At the r²SCAN level, Ag1 H3 I1 N1 (space group P2₁/m) shows a cell volume per atom of 16.4 Å3/atom.

According to SevenNet-l3i5 (machine-learned potential), LaFe2Si2 (space group I4/mmm) has a cell volume per atom of 16.3 Å3/atom.

At the r²SCAN level, Cu2 Ga1 (space group P3̄m1) shows a cell volume per atom of 12.5 Å3/atom.

According to HSE, Cd3 Cl4 Hg1 Tl4 (space group I4̄2m) has a cell volume per atom of 31.5 Å3/atom.

At the SevenNet-l3i5 (machine-learned potential) level, Cu1 F4 Sr1 (space group I4/mcm) shows a cell volume per atom of 14.7 Å3/atom. Experiment gives Cu1 F4 Sr1 (I4/mcm) a volume of 14.16 Å³/atom (diffraction).

According to SOGGA, Ba1 Ca1 Sb1 (space group P4/nmm) has a cell volume per atom of 35.4 Å3/atom.

At the PET-MAD-S 1.6 (machine-learned potential) level, Au1 C2 Li1 (space group P6̄m2) shows a cell volume per atom of 16.3 Å3/atom.

At the revPBE0+SOC level, Ga2 P1 Sb1 (space group R3m) shows a cell volume per atom of 24.8 Å3/atom.

At the r²SCAN level, L12 PdCu3 (space group Pm-3m) shows a cell volume per atom of 12.4 Å3/atom. In the lab, it shows a volume of 12.56 Å³/atom (diffraction).

According to GGA-PBEsol, Li1 Na1 Te2 Zn1 (space group P3m1) has a cell volume per atom of 25.6 Å3/atom.

According to PET-OMAD-S (machine-learned potential), Ca1 Mg1 Si1 (space group F4̄3m) has a cell volume per atom of 24.9 Å3/atom. Experimentally, Ca1 Mg1 Si1 (Pnma) has a volume of 22.93 Å³/atom (296 K, diffraction).

According to r2SCAN+D3(BJ), Au1 Br3 (space group P1̄) (at p = 4.5 GPa) has a cell volume per atom of 25.5 Å3/atom. When Au1 Br3 (P21/c) at ambient pressure is measured, the volume is 30.66 Å³/atom (diffraction).

According to GGA-PBEsol, C2 Na1 O2 (space group C2/m) has a cell volume per atom of 12.8 Å3/atom.

According to GGA-PBEsol, Hf2TaNb3C4 (space group C2) has a cell volume per atom of 13.6 Å3/atom.

According to rVV10, Al1 As1 In1 P1 (space group Pmm2) ((001)-plane biaxial strain: +3%) has a cell volume per atom of 25.8 Å3/atom.

At the GGA-PBEsol level, CsCl-type IrAl (uniaxial strain ε = -2.25% along [001]) shows a cell volume per atom of 13.3 Å3/atom.

At the HSE level, Mn1 O1 (space group P6₃mc) (remark: not the ground state) shows a cell volume per atom of 13.7 Å3/atom. Experimentally, Mn1 O1 (Fm-3m) has a volume of 10.97 Å³/atom (diffraction).

According to PET-OMat-S (machine-learned potential), Au4 Sn1 Y1 (space group P6/mmm) has a cell volume per atom of 21.2 Å3/atom.

At the GGA-PBEsol level, Ga1 Mn1 (space group Pm3̄m) shows a cell volume per atom of 12.3 Å3/atom.

According to SOGGA, Ag1 Au1 Zn2 Zr2 (space group P6̄m2) has a cell volume per atom of 17.0 Å3/atom.

According to DFT-LDA, scheelite-type CaSeO₄ has a cell volume per atom of 11.8 Å3/atom.

At the DFT-LDA level, Ca2 Pb3 Sn1 Te6 (space group C2) shows a cell volume per atom of 31.4 Å3/atom.

At the rev-vdW-DF2 level, Hg1 Mg3 Te4 (space group P4̄3m) shows a cell volume per atom of 34.3 Å3/atom.

According to r²SCAN, zincblende AlAs (space group F4̄3m) ((001)-plane biaxial strain: -0.75%) has a cell volume per atom of 22.7 Å3/atom. Experimentally, unstrained AlAs (F-43m) has a volume of 22.67 Å³/atom (diffraction).

At the r²SCAN level, Cr2 Ni1 (space group Fmmm) shows a cell volume per atom of 11.0 Å3/atom.

According to GGA-PBEsol, Sc2C (space group P-3m1) (+0.5% biaxial strain in the (0001) plane) has a cell volume per atom of 17.7 Å3/atom.

At the r2SCAN+SOC level, Ga2 Ge3 La4 Si3 (space group C2) shows a cell volume per atom of 23.0 Å3/atom.

At the r²SCAN level, Al2 Cu1 Li1 O4 (space group R3̄m) (superlattice with a 1 + 1 repeat) shows a cell volume per atom of 9.8 Å3/atom.

According to PET-OMAD-S+D3(BJ) (machine-learned potential), Br5 Ca2 Cd1 I1 (space group Cm) has a cell volume per atom of 29.7 Å3/atom.

According to SevenNet-l3i5 (machine-learned potential), Hg2 O1 S1 (space group Cm) has a cell volume per atom of 22.5 Å3/atom.

At the MACE-MPA-0 (machine-learned potential) level, HgSbOSe (space group C2) (remark: doubtful) shows a cell volume per atom of 26.6 Å3/atom.

At the r²SCAN level, Eu1 I1 O4 Sb2 (space group P4/mmm) shows a cell volume per atom of 17.9 Å3/atom.